First-principles data

MgLaAuAl [F-43m] by GGA-PBE => calculated band gap 0.00 eV
Ge3Si3N8 [P-6], O substituting for N (next to 2 Ge and 1 Si), 1 in 16 by GGA-PBEsol => substitution energy -0.03 eV
LiBiTi2O6 [R3] by LDA => volume 11.0 Å³/atom
PtTiSe4 [No. 164], neutral Pt vacancy, 24-atom supercell by SCAN => density of states within about 0.4 eV of the Fermi level 0.388 states/eV per atom
Ga3InPAs2Sb [No. 25] by GGA-PBEsol => mean distance from Ga to its 4 nearest neighbours 2.502 Å
Hf3Se4Te2 [No. 164], As replacing Te, 1/8 substitution by PBE+D3(BJ) => lattice constant a 3.745 Å, lattice constant c 18.79 Å, mean distance from the doped site to its 3 nearest neighbours 2.624 Å, change in volume per atom -0.865 %
Nb2WCN2 [Amm2], Bi substituting for Nb (next to 2 C and 4 N), 1 in 10 by AM05 => density of states within about 0.4 eV of the Fermi level 0.179 states/eV per atom
KNaBr2F8 [I422], neutral Br vacancy, 24-atom cell by revPBE+D3(BJ) => net spin moment of the cell 1 μB, largest spin moment on one atom 0.497 μB
Al4Sr(100) surface [No. 139], thickness t = 11.0 Å by LDA => work function 3.83 eV; vs experiment: Al4Sr (body-centred tetragonal, I4/mmm): work function 3.05 eV (film, (001) face, UPS secondary electron cutoff)
AlGa4P5(11-20) surface [No. 160], thickness t = 3.8 Å by LDA => mean distance to the nearest neighbour 2.268 Å, distance between the film's outermost nuclei 2.358 Å, shortest distance between two atoms 2.263 Å
Mo3Nb2(110) surface [No. 139], thickness t = 9.0 Å by rev-vdW-DF2 (remark: doubtful: it includes the strain energy of another functional's geometry) => surface energy 2.87 J/m2
AlInSc2O6 [No. 146], Pb replacing Al, 1/4 substitution by HSE06 (remark: doubtful) => calculated widest gap near the Fermi level 2.100 eV
Pt2YSi2 [No. 129] by GGA-PBEsol (remark: doubtful: it includes the strain energy of another functional's geometry) => energy of formation -1.15 eV/atom
In5As3Sb2 [No. 8], neutral As vacancy (site 3 of 3), 30-atom cell, chemical potentials of the pure elements by GGA-PBEsol => defect formation energy 1.97 eV
Al2Cu [P-3m1], neutral Cu interstitial, under +2% of biaxial strain in the (0001) plane ({111} on the underlying cubic axes), 27-atom cell by GGA-PBEsol => largest shift of a host atom 0.533 Å
Mg3H4O5 [P-3m1], neutral H vacancy (site 1 of 2), 48-atom cell, from the pure elements by MACE-MPA-0+D3(BJ) (machine-learned potential) => defect formation energy 2.19 eV
copper indium sulfide (CuInS2) [No. 194], (11-20)-oriented surface, thickness t = 7.9 Å by GGA-PBE => electron affinity 4.21 eV; vs experiment: CuInS2 (chalcopyrite, I-42d): electron affinity 4.04 eV
Al2GeSiO7(010) surface [No. 8], thickness t = 11.8 Å by GGA-PBEsol => mean distance to the nearest neighbour 1.716 Å, distance between the film's outermost nuclei 10.88 Å, shortest distance between two atoms 1.599 Å
B-niobium(V) oxide [No. 15], neutral Nb vacancy, 28-atom supercell by revTPSS => net spin moment of the cell 5 μB, largest spin moment on one atom 1.243 μB
AlGa2InP2As2 [No. 6] by GFN1-xTB (tight binding) => volume 23.1 Å³/atom
HfMoSi [Pnma], (010) surface, 6.9 Å film by GGA-PBEsol => work function 4.03 eV
NbVC2(10-10) surface [No. 166], thickness t = 5.3 Å by GGA-PBE => density of states within about 0.2 eV of the Fermi level 0.503 states/eV per atom
pyrargyrite silver thioantimonite [No. 161], Bi replacing Sb, 1/4 substitution by PBE+D3 (remark: doubtful: it includes the strain energy of another functional's geometry) => substitution energy 0.02 eV
Mo4SeTe7 [No. 156] by LDA => calculated widest gap near the Fermi level 0.345 eV, calculated gap between filled and empty levels 0.345 eV
Zn2CdS2Se [No. 44], Cl replacing Se, 1/5 substitution by GGA-PBE => substitution energy 0.74 eV
ZnCd3Se2Te2(11-20) surface [No. 156], thickness t = 8.9 Å by GGA-PBE => mean distance to the nearest neighbour 2.628 Å, distance between the film's outermost nuclei 7.617 Å, shortest distance between two atoms 2.401 Å
SnGe2O6 [C2/c], Bi substituting for Sn, 1 in 4 by r²SCAN => lattice constant a 10.06 Å, lattice constant b 9.152 Å, lattice constant c 5.604 Å, mean distance from the doped site to its 6 nearest neighbours 2.247 Å, change in volume per atom 1.788 %
ZrHf3O8 [No. 121], Cu replacing Hf (site 1 of 2), 1/6 substitution by GGA-PBE => calculated widest gap near the Fermi level 3.552 eV, calculated gap between filled and empty levels 0.133 eV
SiGe(11-20) surface [No. 187], film thickness: 5.9 Å, termination: H by r²SCAN => distance between the film's outermost nuclei other than H 3.863 Å, shortest distance between two atoms other than H 2.355 Å
CuCo2(001) surface [No. 10], thickness t = 18.2 Å by r²SCAN+rVV10 (remark: doubtful: it includes the strain energy of another functional's geometry) => surface energy 2.11 J/m2
SrAlSi [P-6m2], Cd substituting for Al, 1 in 8 by GGA-PBEsol => density of states within about 0.4 eV of the Fermi level 0.378 states/eV per atom
beta-Si3N4 [P63/m], (0001) surface, 4.4 Å film by r²SCAN => ionization energy 6.03 eV